Calculated properties

[r2SCAN+D3(BJ)] Sb2Te3 (Fmm2): average volume per atom = 33.5 Å³/atom [experimental value: Sb2Te3 (R-3m): volume 31.24 Å³/atom (diffraction)]
[SevenNet-0 (machine-learned potential)] UIrGa5 (P4/mmm), +1.5% axial strain in the [100] direction: wavenumber of the lowest-lying optical phonon at the Brillouin zone centre (negative if imaginary) = 69.57 cm^-1
[r2SCAN+SOC] La3Cu2Cd4 (C2/m) (remark: doubtful: it includes the strain energy of another functional's geometry): formation enthalpy = -0.29 eV/atom
[SevenNet-0+D3(BJ) (machine-learned potential)] Sr2CaNSb (Imma): formation enthalpy = -1.06 eV/atom
[DFT-PBEsol] Cu5AuAg2In6Sn2 (Fmm2), +1.2% biaxial strain in the (010) plane (remark: doubtful): mean density of states in a window of roughly ±0.4 eV centred on EF = 0.301 states/eV per atom, energy relative to the unstrained structure = 1.462 meV atom⁻¹
[r2SCAN+rVV10] HfMnAu6 (C2/m): mean density of states in a window of roughly ±0.2 eV centred on EF = 0.339 states/eV per atom, spin polarization near the Fermi level = -8.57 %, largest on-site spin moment = 4.448 Bohr magnetons
[hybrid DFT (HSE06)] PtCo3Al4 (P4/mmm): calculated band gap Eg = 0.00 eV
[DFT (r2SCAN)] BeCd2SSe2 (Imm2): average volume per atom = 23.4 Å³/atom